Calculated properties

With r2SCAN+rVV10, we obtain for the (21̄1̄2) facet of trigonal Ca₂Sc₆S₉ (space group P3̄1m, No. 162) a surface formation energy of 0.74 J m-2.

Calculations on rhombohedral Ba₃LaBi₃ (space group R3c, No. 161) (temperature: 900, bands: hse06, carriers: holes, doping: 19) with r2SCAN's bands fitted to HSE06's (with spin-orbit coupling) yield a SOC-included HSE06 gap of the input bands of 0.42 eV.

Calculations on orthorhombic Sn₃GeO₈ (space group Cmmm, No. 65) with HSE06 hybrid DFT yield a computed min. direct gap of 2.85 eV and a computed band gap including spin-orbit coupling of 2.85 eV.

With the bands' velocities (r2SCAN, with PBEsol's spin-orbit correction), we obtain for La3Sb2Te (space group Immm) (spin-orbit: if heavy) an ωp (r2SCAN + SOC correction, if any) of 3.35 eV.

With r2SCAN+U, we obtain for rhombohedral TaW₃O₁₂(NO₂) (space group R3̄m, No. 166) a density of 5.83 g/cm³ and an E_hull (compound itself excluded from the hull) of 63 meV per atom.

With r2SCAN meta-GGA, we obtain for CaB2O4 (space group Pbcn) a density of 2.72 g/cm³ and a cohesive energy of 6.58 eV/atom. In the lab, it shows a density of 2.7 g/cm³ (orthorhombic).

With r2SCAN+rVV10, we obtain for orthorhombic CuZn₂Ga (space group Pmm2, No. 25) a ΔEf of -0.01 eV/atom.

Calculations on orthorhombic KSr₂BiTi₄O₁₂ (space group Pmm2, No. 25) with r2SCAN meta-GGA yield a net magnetic moment μ of 0.00 Bohr magnetons per atom.

Calculations on KSr2As (space group R-3m) with r2SCAN+rVV10 yield a ΔEf of -0.76 eV/atom.

Calculations on CaNb2O4 (space group Pbcm) with r2SCAN+rVV10 yield an average volume per atom of 12.5 Å^3/atom. Measurements on it find a volume of 12.55 Å³/atom (diffraction).

Calculations on triclinic Ag₃HgVO₄ (space group P1, No. 1) (start: r²SCAN, carriers: holes) with G₀W₀@r2SCAN, with spin-orbit coupling where it matters, averaged at 300 K, over all directions yield an average hole effective mass (G0W0) of 0.85 mₑ.

With strained cells' stresses (r2SCAN+rVV10), we obtain for In3AsS3 (space group Cm) an AMSET input longitudinal modulus of 52 GPa.